* antiferrodistortive TiSrO3, Cu replacing Ti (CuTi), charge -2, spin 1/2, about C1 symmetry, nucleus: O with 1 Ti at 1.86 Å, 1 Cu at 1.98 Å and 4 Sr at 2.69 to 2.78 Å, 1.98 Å from the atom with the most spin, mean of 2 alike: PBEsol on HSE06 geometries (remark: some of the distortion may be the host's own) isotropic hyperfine interaction with the oxygen-17 nucleus -49.2 MHz, uniaxial hyperfine constant b of the oxygen-17 nucleus (A∥ = a + 2b) -15.6 MHz, ¹⁷O NQCC -2.70 MHz, spin-up minus spin-down electron count in the atom's Voronoi cell 0.097 electrons
* reaction Ni(CO)3(NH3)(g) + e⁻ → Ni(CO)3(g) + NH3⁺(g) + 2e⁻: PBE0-D3(BJ)//ωB97X-D3(BJ) (remark: not checked against measurements) thermodynamic threshold energy at 0 K 10.62 eV
* the gas-phase dissociation InMe(vinyl) → In(vinyl) + CH3: CCSD(T)//ωB97X-D3(BJ) (remark: not checked against measurements) energy required to break the bond at T = 0 K 1.01 eV
* AlEt3 adsorbed on dried amorphous SiO2, with strained, exposed Si and 1.4 free OH per nm², coverage 0.69 per nm², reacted: split into AlC4H10 (on O) and C2H5 (on Si), 1 Al-C bond opened: ωB97M-V//r2SCAN+rVV10 (remark: the same calculation in r2SCAN+rVV10 missed its lab check; one small patch, and a learned potential made the glass; counts from the monomer, though the vapour can be largely dimers; the surface is metastable, as it has a lower form; other products may be lower) reactive adsorption energy from the gas (negative if exothermic) -4.00 eV
* substitution of C3H3NS for H2O in aqueous [Ni(H2O)6]²⁺ to form [Ni(C3H3NS)(H2O)5]²⁺, ligand, in any protonation state: thiazole: PBE0-D3(BJ)/SMD//B3LYP-D4 with no outer waters (remark: the same calculation in ωB97M-V/SMD missed its lab check; the method's mean absolute error on like measurements is 8.8 log units) log10 of the complex formation constant at 25 °C 3.0
* amorphous InGaZnO_x (In/Ga/Zn molar ratio 2/1/2), O atom (bonded to 1 In, 1 Ga and 2 Zn; to 1 In and 2 Zn without the defect; 2.63 Å from the defect) at interstitial H (charge -1; as H on metal; nearest metals In at 1.9 Å, In at 2.0 Å, Zn at 3.1 Å, Zn at 3.3 Å and Zn at 3.5 Å): r²SCAN (remark: not checked against measurements; a learned potential made the glass; usually not the lowest form at this charge; includes a lasting rearrangement of the glass; without the cell's charged background, about 0.2 eV higher per unit of positive charge; with the core hole its sign may differ) initial-state O 1s core-level shift (CLS) from the mean O binding energy in the defect-free film -0.18 eV, initial-state O 1s core-level binding energy shift relative to the same atom in the defect-free structure -0.07 eV
* bare α-Al2O3(0001), Cl atom (bonded to Al of the surface; Cl-surface Al 2.13 Å) of the adsorbed product of the step HfCl3* → HfCl2* + Cl* (earlier: HfCl4 dissociates at its bond to Cl), coverage 0.73 per nm²: HSE06 ΔSCF on r2SCAN+rVV10 geometries (remark: its lab check passed, but had no case like this; the product may have lower forms) Cl 2p3/2 XPS peak position on a binding-energy scale zeroed at the adsorbate-free surface's vacuum level and calibrated with one measured line 203.07 eV
* cubic BAs (F-43m), Ga on B's site, with the pure elements as reservoirs: HSE (remark: not checked against measurements) midgap formation energy 1.03 eV, stable charge state q at midgap EF 0.00 e, formation energy E_f of the defect with charge 0 for a Fermi level at the top of the valence band 1.03 eV
* HCl adsorbed on Si0.5Ge0.5(100), with OH on each dimer's Si and H on its Ge, on alternate sides of the row, coverage 0.82 per nm², intact: HSE06-D3//r2SCAN+rVV10 (remark: not checked against measurements; one random arrangement of the alloy) E_slab+ads − E_slab − E_ads,free -0.52 eV
* gas-phase dissociative electron attachment e⁻ + MoCp2(NH2) → MoCp(NH2) + Cp⁻: B2GP-PLYP-D3(BJ)//ωB97X-D3(BJ) (remark: not checked against measurements) thermodynamic threshold energy at 0 K 1.90 eV
* gaseous CoO(OH)2⁻, quintet, anion of: dihydroxooxocobalt: ωB97X-D3(BJ) center-to-ligand d_min(Co–O) 1.663 Å, longest center-to-ligand Co–O distance 1.867 Å, smallest ∠(O–Co–O) 118 degrees, largest ∠O–Co–O 121 degrees
* TiO2 in the rutile structure with Te occupying 1 of the Ti sites in 8 formula units, stress-free, space group Cm, the ideal rutile cell's axes a ≤ b: r2SCAN+rVV10 (remark: not checked against measurements; functionals disagree on whether it's polar; undoped rutile TiO2 comes out much too soft; includes local shifts around the defects) mean Ti polar displacement along the a axis 0.004 Å, average polar displacement of Ti along b 0.004 Å, c component of the average Ti polar displacement 0.008 Å
* gaseous GeH2(SMe2), name: (dimethyl sulfide)dihydridogermanium: ωB97M-V//ωB97X-D3(BJ) weight of Ge-centered 4p orbitals in the vertical-ionization hole orbital 58 %, weight of Ge-centered 4s orbitals in the vertical-ionization hole orbital 22 %, weight of H-centered 1s orbitals in the vertical-ionization hole orbital 14 %, r_rms (ionized orbital, vertical ionization) 1.8 Å
* gas-phase dissociative ionization e⁻ + Si(allyl)(OMe)3 → Si(OMe)3 + allyl⁺ + 2 e⁻: ωB97M-V//ωB97X-D3(BJ) (remark: not checked against measurements) thermodynamic threshold energy at 0 K 11.54 eV
* elementary step SiH4* → SiH3* + H* on Si-covered Ru(0001) with 11.8 preadsorbed Si atoms per nm², surface cell area 1.02 nm²: harmonic transition-state theory on RPBE//rev-vdW-DF2 (remark: an adsorbed state may be short-lived; the layer has a lower arrangement that the search missed; the reactant is unbound in this method, so this means little) base-10 logarithm of the forward reaction rate constant in s⁻¹ at 200 °C 9.0, base-10 logarithm of the forward reaction rate constant in s⁻¹ at 300 °C 9.4, base-10 logarithm of the forward reaction rate constant in s⁻¹ at 400 °C 9.7
* gaseous In(tBu)3, name: tris(tert-butyl)indium: ωB97M-V without VV10//ωB97X-D3(BJ) (remark: not checked against measurements) static isotropic electronic polarizability α_iso 28.7 Å³
* amorphous Ga-Zn oxide (Ga:Zn = 1:2), O atom (neighbours Ga at 1.86 Å (which has 4 O), Zn at 1.96 Å (4 O), Zn at 1.97 Å (4 O), Zn at 2.49 Å (5 O); 2.42 Å from the defect) at an O vacancy (charge +1; the missing O was bonded to 2 Ga and 1 Zn; nearest metals Zn at 1.8 Å, Ga at 1.9 Å, Ga at 2.3 Å, Zn at 2.8 Å and Ga at 3.4 Å): HSE06 on r2SCAN geometries (remark: a learned potential made the glass; it may ionize in a larger cell; this form is never the stable one in HSE06) s-like net spin within the atom's PAW radius 0.012 electrons, p contribution to the atom's net spin in its projector augmented-wave (PAW) sphere 0.084 electrons
* reaction Al(N(CH3)2)3Cl* → Al(N(CH3)2)2Cl* + N(CH3)2* on Al-terminated θ-CuAl2(001): harmonic transition-state theory on RPBE//rev-vdW-DF2 base-10 logarithm of the forward reaction rate constant in s⁻¹ at 200 °C 7.6, base-10 logarithm of the forward reaction rate constant in s⁻¹ at 300 °C 8.4, base-10 logarithm of the forward reaction rate constant in s⁻¹ at 400 °C 9.1, log₁₀(k_−1/s⁻¹), reverse step, per site with θ = 1 for each reacting adsorbate, T = 300 °C 4.0
* an adlayer of NH2 on Al-terminated Al3Ta(110), 1.4 nm² cell: rev-vdW-DF2 (remark: the surface itself rearranges) Φ(θ = 8.6 nm⁻²) 2.52 eV, Φ(θ = 11.5 nm⁻²) 2.51 eV, Δq_Bader per adsorbate (mean, negative for electron gain) at 11.5 nm⁻² -0.90 e, Φ(θ = 12.9 nm⁻²) 2.69 eV, Δq_Bader per adsorbate (mean, negative for electron gain) at 12.9 nm⁻² -0.88 e
* c-BN, vacant B site (VB), charge -2, spin 1/2, about C3v symmetry, nucleus: N with 4 B at 1.56 to 1.59 Å, 2.44 Å from the atom with the most spin, mean of 3 alike: r2SCAN on HSE06 geometries (remark: in a test radical the isotropic part was over 25% off the all-electron value) isotropic hyperfine parameter A_iso of ¹⁴N 8.89 MHz, b(¹⁴N) in A∥ = a + 2b 2.60 MHz
* amorphous InGaZnO_x (In/Ga/Zn molar ratio 4/1/1), O atom (neighbours In at 2.18 Å (which has 5 O), In at 2.21 Å (6 O), In at 2.23 Å (6 O), Zn at 2.30 Å (5 O); 4.8 Å from the defect) at an O vacancy holding one H (charge 0; as H on metal; the missing O was bonded to 3 In and 1 Zn; nearest metals Zn at 1.6 Å, In at 2.1 Å, In at 2.2 Å, In at 3.6 Å and In at 3.6 Å): HSE06 on r2SCAN geometries (remark: a learned potential made the glass; this form is never the stable one in HSE06) s-like net spin within the atom's PAW radius 0.007 electrons, p contribution to the atom's net spin in its projector augmented-wave (PAW) sphere 0.071 electrons
* gas-phase reaction Ni(dmap)2 + NH3 → Ni(NH2)(dmap) + Hdmap, dmap: 1-dimethylamino-2-propoxo: ωB97M-V (remark: a ground state's spin is unsure; spin-contaminated) magnitude of the imaginary frequency at the transition state 982 cm^-1, d(N-H) of the breaking bond in the transition state 1.213 Å, d(Ni-O) of the breaking bond in the transition state 2.436 Å, forming O-H bond length in the transition state 1.294 Å, forming Ni-N bond length in the transition state 2.000 Å
* amorphous MoO3 with an OH density of 4.1 nm⁻², as a model of native Mo oxide, reaction O-H* + Hf(MeCp)2Me(OMe) → O-Hf(MeCp)2(OMe)* + CH4 (Hf(MeCp)2Me(OMe) = methoxo(methyl)bis(methylcyclopentadienyl)hafnium), 1.46 nm² supercell: HSE06-D3(BJ)//r2SCAN+rVV10 (remark: r2SCAN+rVV10 missed its lab check on barriers; from a constrained structure, not a true saddle; one patch of a glass that a learned potential made) ETS − E(separated reactants) 0.06 eV
* an adlayer of atomic O on Sc/Si-terminated ScSi(010) (axes c < a < b), 1.16 nm² cell: r2SCAN+rVV10//rev-vdW-DF2 (remark: not checked against measurements; the surface itself rearranges) mean formation energy per adsorbate at 13.8 per nm², against O2(g) -4.45 eV
* surface decomposition of SiH3Cl* to SiH2Cl* + H* on the Si termination of NiSi2(111): r2SCAN+rVV10//rev-vdW-DF2 (remark: not checked against measurements) reaction energy for separately adsorbed reactants and products -0.97 eV
* wurtzite CoO(0001) with 5.7 bridging OH per nm² (a model of cobalt's native oxide), reaction Ru(tmm)(CO)3 → C7H5O3Ru* + H* (by C-H scission, and then H2O leaves to the gas, taking the surface's OH with it; Ru(tmm)(CO)3 = tricarbonyl(trimethylenemethane)ruthenium), 1.40 nm² cell, gas at 10 Pa: transition-state theory on HSE06-D3(BJ)//r2SCAN+rVV10 (remark: r2SCAN+rVV10 missed its lab check on sticking probabilities; a lower path may exist; with estimated vibrations) Arrhenius activation energy of the reaction from the adsorbed state at 250 °C 0.85 eV, base-10 logarithm of the unimolecular rate constant from the adsorbed state in s⁻¹ at 250 °C 4.2, common logarithm of the rate coefficient for the reverse process (per second) at 250 °C 8.6, log10 of the reactive sticking coefficient at 250 °C -12.1
* polar orthorhombic (Pca21) Hf0.5Zr0.5O2 with Y on 6.25% of the cation sites and compensating vacancies on 1.56% of the O sites, biaxially strained (+2%) (001) film, single Hf15Zr15Y2O63 SQS, coherent polarization reversal, O-crossing path through Pbcm (cation planes traversed): r²SCAN (remark: not checked against measurements) energy barrier to polarisation reversal, ΔEb 169.8 meV per formula unit, energy of the switched state referenced to the as-built state, dopants staying on the same sites 4.7 meV per formula unit, c-axis spontaneous polarization, half the polarization change on switching 71.1 μC/cm2
* Fe (Im-3m), cleavage along the (110) plane, cleaved between atomic layers spaced 1.97 Å apart: GGA-PBEsol (remark: not checked against measurements) relaxed W_sep (1×1 cell, total for the two surfaces) 5.88 J m⁻², unrelaxed work of separation (both surfaces combined) 5.89 J m⁻², σ_max of the rigid traction–separation curve 40.1 GPa, separation δ at maximum traction 0.6 Å, ideal work of separation per severed bond (no relaxation) 0.50 eV
* AlI3 (P21/c): rev-vdW-DF2 V/N 42 Å³ per atom; vs experiment: volume 41.17 Å³/atom (diffraction)
* beta-Ga2O3, Si replacing Ga (SiGa), 4i Wyckoff site, 4 O neighbours, mean distance 1.85 Å, most favourable growth conditions, Δμ_Si = -2.33 eV and Δμ_Ga = -0.17 eV relative to the elemental phases: r2SCAN with HSE06 band edges (remark: not checked against measurements) formation energy E_f of the defect with charge +1 for a Fermi level at the top of the valence band -3.21 eV, midgap formation energy -1.11 eV
* [Co(NH3)2(H2O)4]³⁺ in aqueous solution, octahedrally coordinated, singlet spin state: ωB97M-V/SMD//B3LYP-D4 with 12 explicit outer waters total outer-water charge (IAO) 0.78 e
* the reaction Ti(N(CH3)2)2(NH)Cl2* → Ti(N(CH3)2)2(NH)Cl* + Cl* on N/Ti-terminated TiN(100): rev-vdW-DF2 Ti–Cl distance in the transition state, breaking bond 3.89 Å, TS imaginary mode frequency with a frozen slab (absolute value) 56 cm^-1, net Bader charge of the adsorbate at the transition state -1.43 e, zero-point energy correction to the forward activation energy -0.02 eV